Computed values

When GaP (F-43m) is measured, the highest zone-centre phonon is 364.2 cm⁻¹ (far-infrared ellipsometry). Calculations on gallium monophosphide with r2SCAN+D3 (remark: without LO-TO splitting) yield a highest Γ-point phonon frequency of 366 cm⁻¹.